Mg2Ge2NSb3 (C2) | PBEsol | calculated band-gap energy: 0.00 eV
BaPdRhGe2 (F222), at 0.5 GPa | optPBE-vdW | average DOS within approximately ±0.4 eV of the Fermi level: 0.567 states/eV per atom
In3Al2PSb4 (Cm), +3% shear strain between [010] and [001] | PBEsol | calculated minimum direct band gap: 0.170 eV
ZrNbMn2Ge2 (P4mm), on the lattice of ZrNbV2Ge2 | PBEsol+DMFT | maximum long-time d-shell magnetic moment in the paramagnetic phase: 2.575 μ_B | instantaneous d-shell moment (maximum over sites): 3.024 μ_B
Nb2Pt2S7Te (Pm) | rVV10 | V/N: 22.0 Å3/atom
K2NiF4-type Sr2RuO4, at 5 GPa | MS1 | V/N: 13.4 Å3/atom [expt.: Sr2RuO4 (I4/mmm) at ambient pressure: volume 13.64 Å³/atom (diffraction)]
WRu6Al5 (Cmmm) | PBEsol | elastic Debye temperature θ_D: 502.0 K
Ba2TiO2S2 (P21/m) | MACE-MPA-0 (machine-learned potential) | G_VRH: 12.27 GPa | polycrystalline Young's modulus (Hill): 32.95 GPa | Poisson's ratio (Hill): 0.342 | longitudinal sound speed in the polycrystalline material: 3.544 km/s | transverse acoustic velocity v_T in polycrystalline form: 1.736 km/s | elastic Debye temperature θ_D: 200.2 K
SrCaZr3O8 (Cm) | PBEsol | elastic Debye temperature θ_D: 444.1 K
TiNbN2 (P4/mmm), -1.6% biaxial strain in the (001) plane | LDA | calculated band-gap energy: 0.00 eV
PdAu8 (I4/mmm) | MACE-MPA-0 (machine-learned potential) (remark: without LO-TO splitting) | highest optical phonon frequency at Γ: 133 cm-1
CaCo2As2 (I4/mmm) | PBEsol | V/N: 15.7 Å3/atom